## rocksalt ZrN
DFT (PBE) results
mean atomic volume: 12 Å³/atom
experimental value: volume 11.99 Å³/atom (diffraction)

## tetragonal MnFe₂Co(110) surface (space group P4mm, No. 99), 3.9 Å thick
MACE-MPA-0 (machine-learned potential) results
E_surf: 2.1 J/m2

## bcc Li(110) surface, 12.1 Å thick
DFT (r2SCAN) results
density of electronic states g(E) within roughly 0.2 eV on either side of the Fermi level: 0.473 states/eV per atom

## CsCl-type LiMg
MACE-MPA-0 (machine-learned potential) results
polycrystalline shear modulus in the Voigt-Reuss-Hill approximation: 15.20 GPa
isotropic Young's modulus in the Voigt–Reuss–Hill (VRH) scheme: 37.70 GPa
c11: 32.36 GPa
c12: 20.12 GPa
c44: 27.48 GPa
νH: 0.240

## tetragonal V₂CN(110) surface (space group P4/mmm, No. 123), 6.2 Å thick
DFT (r2SCAN) results
density of electronic states g(E) within roughly 0.2 eV on either side of the Fermi level: 0.866 states/eV per atom

## orthorhombic Cu₂Zn(001) surface (space group Cmcm, No. 63), 3.7 Å thick
DFT (PBEsol) results
calculated VBM–CBM gap: 0.0 eV

## monoclinic HfSnS₂Se₂ (space group Pm, No. 6), ultrathin sheet, 2L
PBE+D3(BJ) results
energy of cleavage: 0.4 J/m2

## Mg2CdZnS4 (space group P3m1), (11-20) surface, 10.1 Å film
DFT (PBE) results
mean nearest-neighbour (NN) spacing: 2.397 Å
separation of the film's two opposite outermost atomic planes: 8.774 Å
separation of the closest pair of atoms: 2.259 Å

## tetragonal TiTaRu₂ (space group P4/mmm, No. 123)
DFT (PBEsol) results
mean atomic volume: 15 Å³/atom

## orthorhombic HfZr₂N₃(010) surface (space group Immm, No. 71), 9.1 Å thick
DFT (PBE) results
remark: doubtful: it includes the strain energy of another functional's geometry
E_surf: 1.5 J/m2

## ε-FeSi(001) surface, 6.6 Å thick
DFT (PBE) results
remark: doubtful
work function Φ: 4.7 eV

## Heusler ScCu₂In(110) surface, 6.8 Å thick
DFT (r2SCAN) results
work function Φ: 4.2 eV

## wurtzite MgO (space group P63mc), (11-20) surface, 6.6 Å film
DFT (PBEsol) results
conduction band minimum below the vacuum level: 2.6 eV
experimental value: MgO (Fm-3m): electron affinity 0.85 eV

## trigonal Cd₂AsBr(112̄0) surface (space group P3m1, No. 156), 6.7 Å thick
DFT (PBEsol) results
conduction band minimum below the vacuum level: 4.2 eV

## ThSb2 (space group P4/nmm), (100) surface, 4.4 Å film
DFT (r2SCAN) results
E_surf: 0.8 J/m2

## monoclinic In₃AlGa₂N₆ (space group Cm, No. 8)
HSE06+D4 results
calculated VBM–CBM gap: 1.5 eV

## KIn3 (space group Fm-3m), (110) surface, 5.4 Å film
DFT (PBE) results
work function Φ: 2.6 eV

## rhombohedral AlBAsSb(112̄0) surface (space group R3m, No. 160), 3.9 Å thick
revPBE results
conduction band minimum below the vacuum level: 3.9 eV

## tetragonal ordered Al₀.₂In₀.₄Ga₀.₄P (space group I4̄m2, No. 119)
GFN1-xTB (tight binding) results
mean atomic volume: 24 Å³/atom

## monoclinic GaAlO₃ (space group Cm, No. 8)
DFT (r2SCAN) results
calculated largest energy gap near the Fermi level: 3.980 eV
calculated HOMO-LUMO energy gap ΔEHL: 3.980 eV
experimental value: GaAlO3 (alloy, R-3c): band gap 6.45 eV (film, XPS energy-loss onset)

## hexagonal ordered Sc₀.₆₂₅Al₀.₃₇₅N (space group P6̄m2, No. 187), Vac_N[0] center (site 2 of 5), 48-atom supercell
DFT (r2SCAN) results
average outward breathing displacement of the defect's nearest neighbours: 0.034 Å
maximum host-atom displacement Δr_max: 0.147 Å

## rhombohedral KNbO₃, Ir_Nb center, 1 of 9 replaced
DFT-LDA results
remark: doubtful: it includes the strain energy of another functional's geometry
substitutional energy: 7.1 eV

## In3Ga3As5Sb (space group P3m1), neutral As vacancy (site 2 of 5), 48-atom cell
DFT (PBEsol) results
remark: doubtful: the moment doesn't fit the electron count, so bands are partly filled on this k-mesh
total spin moment per cell: 0.556 Bohr magnetons
maximum local spin moment: 0.056 Bohr magnetons

## β-tin Si (space group I41/amd), (001) surface, 7.9 Å film
DFT (PBEsol) results
density of electronic states g(E) within roughly 0.4 eV on either side of the Fermi level: 0.403 states/eV per atom